Computed values

Cd₂SSe [Cm, monoclinic], Cm ordering, 44% unlike pairs by WC -> formation energy per atom -0.6 eV atom⁻¹
antiperovskite Lu3InN [Pm-3m] by DFT (PBEsol) -> average volume per atom 20 Å3/atom [expt.: volume 20.39 Å³/atom (diffraction)]
Ru₂SnSeS₂ [Pc, monoclinic], biaxial ε∥ = +2%, (010) plane by SevenNet-0+D3(BJ) (machine-learned potential) -> average volume per atom 18 Å3/atom
Hg3S2Te [C2], +3.6% biaxial strain in the (100) plane by PBE+D3 -> average volume per atom 28 Å3/atom
Bi₃SbTe₆, freestanding sheet, in-plane strain: +2.4%, biaxial by r2SCAN meta-GGA (remark: doubtful) -> valence band maximum below the vacuum level 5.5 eV
cubic CuTi₂S₄, +2% equibiaxial strain in (001), other strain components zero by MACE-MPA-0 (machine-learned potential) -> strain energy 9.086 meV per atom, mean in-plane stress σ∥ (positive = tensile) 3.909 GPa
MnFeGa₄O₈ [F-43m, cubic] by PET-OMat-S (machine-learned potential) (remark: not the ground state) -> lowest zone-centre optic mode frequency (negative when imaginary) 126.2 1/cm
HfNb₃N₄ [Pmm2, orthorhombic], +1.5% equibiaxial strain in (010), other strain components zero by DFT-LDA -> DOS near EF (about ±0.2 eV) 0.357 states/eV per atom